First-principles data

| crystal | symmetry | case | method | remark | result | experimental value |
|---|---|---|---|---|---|---|
| WVSiN | Pmm2 | - | PBE | doubtful | density 9.345 g/cm³; nearest-neighbor distance averaged over all atoms 2.213 Å; a-axis length 2.756 Å; b-axis length 2.880 Å; c lattice constant 6.199 Å; ⟨d$_{NN}$⟩ (V site, 2-fold coordination) 2.071 Å | - |
| Heusler ZnCo$_{2}$Ge | - | - | SCAN | - | electronic density of states near the Fermi level (within about 0.2 eV) 0.474 states/eV per atom; average v$_{F}$ 5.448 10⁵ m/s; maximum spin magnetic moment on a single atom 0.619 μB | - |
| HfSn$_{3}$S$_{8}$ | - | nanosheet | LDA | - | VBM depth below vacuum 6.69 eV | - |
| La$_{2}$LuAl$_{3}$O$_{9}$ | Cmmm | under 6 GPa pressure | r2SCAN | - | electron effective mass m* 0.51 m_0 | - |
| KNaVF$_{6}$ | F$\bar{4}$3m | - | PBE | - | electronic density of states near the Fermi level (within about 0.2 eV) 0.829 states/eV per atom; spin polarization P close to the Fermi level 100 %; maximum spin magnetic moment on a single atom 1.049 μB | - |
| wurtzite boron nitride | - | (10$\bar{1}$0) biaxial strain, ε$_{∥}$ = +1.5%, ε$_{⊥}$ = 0 | PBEsol | without LO-TO splitting | ω$_{max}$(Γ) 1095 cm-1 | unstrained BN (hexagonal, AA' stacking, P63/mmc): highest zone-centre phonon = 1367 cm⁻¹ (infrared spectroscopy) |
| ordered Cd$_{0.5}$Zn$_{0.5}$Te | P3m1 | -1% (0001) biaxial strain | r2SCAN0 | - | calculated band gap 2.50 eV | - |
| Ba2AlNbO6 | P4/mmm | - | PBE | doubtful | electron effective mass m* 0.43 m_0 | - |
| zinc telluride | F$\bar{4}$3m | - | PBE | - | a-axis length 6.177 Å; density 5.439 g/cm³; nearest-neighbor distance averaged over all atoms 2.675 Å | a = 6.104 Å (300 K), density = 5.65 g/cm³ (zincblende, 300 K) |
| fcc iridium | - | under 15 GPa pressure | MEAM (force field) | - | V/N 13.6 Å³/atom | Ir (Fm-3m) at ambient pressure: volume = 14.15 Å³/atom (diffraction) |
| IrCoGe | P6$_{3}$/mmc | - | revPBE | - | calculated band gap 0.00 eV | - |
| ReMoS2Se2 | P3m1 | - | PBE+D3(BJ) | - | density 7.677 g/cm³; nearest-neighbor distance averaged over all atoms 2.437 Å; a-axis length 3.184 Å; c lattice constant 12.42 Å; ⟨d$_{NN}$⟩ (Re site, 6-fold coordination) 2.469 Å | - |
| SnSi3CGe3 | Cm | +0.5% biaxial strain in the (100) plane | PBEsol | - | first-shell Sn bond distance (max.) 2.302 Å; lattice strain perpendicular to the (100) planes -0.192 % | - |
| potassium tetrafluoroscandate | I$\bar{4}$m2 | - | PBEsol+SOC | - | calculated band gap 6.05 eV | - |
| zinc-blende aluminum phosphide | F$\bar{4}$3m | -1.6% axial strain in the [110] direction | GFN1-xTB (tight binding) | - | E(ε) − E(0) 1.756 meV atom⁻¹; uniaxial stress (tension positive) -1.681 GPa | - |
| Fe2PdPt | P3m1 | - | r2SCAN | - | calculated band gap 0.00 eV | - |